First-principles data

Q: What does hybrid DFT (HSE06) give for orthorhombic SrMgSi in No. 62?
A: The calculated lowest direct bandgap is 0.39 eV.

Task: estimate the r2SCANh result for tetragonal CrS in No. 129.
Answer: calculated lowest direct bandgap 1.21 eV and mass per unit volume 3.42 g/cc
Measurements on CrS (monoclinic, C2/c) find a density of 4.09 g/cm³ (theoretical density).

Task: estimate the hybrid DFT (HSE06) result for monoclinic Au3AlCl6 in No. 12.
Answer: calculated lowest direct bandgap 3.18 eV

Task: estimate the HSEsol result for orthorhombic BaLuCuSe3 in No. 63.
Answer: calculated lowest direct bandgap 1.99 eV, mass per unit volume 6.94 g/cc and decomposition energy (negative if stable) -54 meV atom⁻¹

Task: estimate the DFT (PBE) result for BaCuF4 in R-3.
Answer: calculated lowest direct bandgap 1.22 eV

Q: What does hybrid DFT (HSE06) give for orthorhombic SrI2 in No. 60?
A: The calculated lowest direct bandgap is 5.06 eV.

Q: What does hybrid DFT (HSE06) give for LiAgIn2Te4 in I-42m?
A: The calculated lowest direct bandgap is 1.22 eV.

Q: What does hybrid DFT (HSE06) give for CaICl in P21/c?
A: The calculated lowest direct bandgap is 5.48 eV.

Task: estimate the hybrid DFT (HSE06) result for NaTlSeS2 in Cmc21.
Answer: calculated lowest direct bandgap 1.23 eV

Q: What does hybrid DFT (HSE06) give for orthorhombic KSr2ScSe4 in No. 65?
A: The calculated lowest direct bandgap is 2.61 eV.

Task: estimate the hybrid DFT (HSE06) result for tetragonal K2NaCoCl6 in No. 87.
Answer: calculated lowest direct bandgap 3.23 eV

Task: estimate the HSE06+D3 result for orthorhombic CuSbSCl2 in No. 36.
Answer: calculated lowest direct bandgap 1.65 eV, mass per unit volume 4.58 g/cc and decomposition energy (negative if stable) 26 meV atom⁻¹

Q: What does DFT (PBE) give for orthorhombic BaNiMn2O6 in No. 63?
A: The calculated lowest direct bandgap is 1.01 eV.

Task: estimate the DFT (PBE) result for orthorhombic Cs2BeTiS4 in No. 70.
Answer: calculated lowest direct bandgap 2.09 eV

Q: What does r2SCAN+U give for orthorhombic KFeO2 in No. 62?
A: The calculated lowest direct bandgap is 3.53 eV.

Task: estimate the hybrid DFT (HSE06) result for trigonal Be(OH)2 in No. 144.
Answer: calculated lowest direct bandgap 7.25 eV

Task: estimate the hybrid DFT (HSE06) result for monoclinic LaYS2I2 in No. 13.
Answer: calculated lowest direct bandgap 3.81 eV

Task: estimate the hybrid DFT (HSE06) result for NaTl2LuF6 in C2/m.
Answer: calculated lowest direct bandgap 5.54 eV

Task: estimate the hybrid DFT (HSE06) result for hexagonal Ba3SnSe3Cl2 in No. 193.
Answer: calculated lowest direct bandgap 2.20 eV

Q: What does hybrid DFT (HSE06) give for orthorhombic CoAlO2(OH)2 in No. 26?
A: The calculated lowest direct bandgap is 3.57 eV.

Task: estimate the r2SCAN+U result for rhombohedral Ca2NiMnO6 in No. 146.
Answer: calculated lowest direct bandgap 1.87 eV

Q: What does hybrid DFT (HSE06) give for hexagonal BaThF6 in No. 187?
A: The calculated lowest direct bandgap is 7.70 eV, the calculated Eg (with SOC) is 7.52 eV, the mass per unit volume is 6.63 g/cc and the decomposition energy (negative if stable) is 111 meV atom⁻¹.
Experiment gives BaThF6 (phase not stated) a density of 6.7 g/cm³.

Task: estimate the r2SCAN+rVV10 result for cubic Cs2MgRu(CN)6 in No. 225.
Answer: calculated lowest direct bandgap 5.01 eV

Task: estimate the hybrid DFT (HSE06) result for monoclinic Y2TaReN6 in No. 7.
Answer: calculated lowest direct bandgap 1.77 eV

Task: estimate the hybrid DFT (HSE06) result for MgZnS2 in R-3m.
Answer: calculated lowest direct bandgap 2.62 eV

Q: What does HSE06+D3 give for rhombohedral LiSnF3 in No. 160?
A: The calculated lowest direct bandgap is 5.16 eV, the mass per unit volume is 4.64 g/cc and the decomposition energy (negative if stable) is 27 meV atom⁻¹.

Task: estimate the PBE0 result for SrThF6 in P-6.
Answer: calculated lowest direct bandgap 10.08 eV, mass per unit volume 5.44 g/cc and decomposition energy (negative if stable) -4 meV atom⁻¹

Task: estimate the hybrid DFT (HSE06) result for triclinic (P2I4)(NH3) in No. 1.
Answer: calculated lowest direct bandgap 3.02 eV

Q: What does hybrid DFT (HSE06) give for orthorhombic Cs2TlF5 in No. 71?
A: The calculated lowest direct bandgap is 5.27 eV.

Q: What does hybrid DFT (HSE06) give for orthorhombic BaLaCuTe3 in No. 63?
A: The calculated lowest direct bandgap is 1.64 eV.

Task: estimate the r2SCANh result for Sr2YTaO6 in Fm-3m.
Answer: calculated lowest direct bandgap 4.91 eV, mass per unit volume 6.22 g/cc and decomposition energy (negative if stable) 67 meV atom⁻¹
In the lab, Sr2YTaO6 (P21/c) shows an optical gap of 4.7 eV (at room temperature, from the onset of optical absorption).

Q: What does hybrid DFT (HSE06) give for orthorhombic Ba2BeBiN in No. 63?
A: The calculated lowest direct bandgap is 0.66 eV.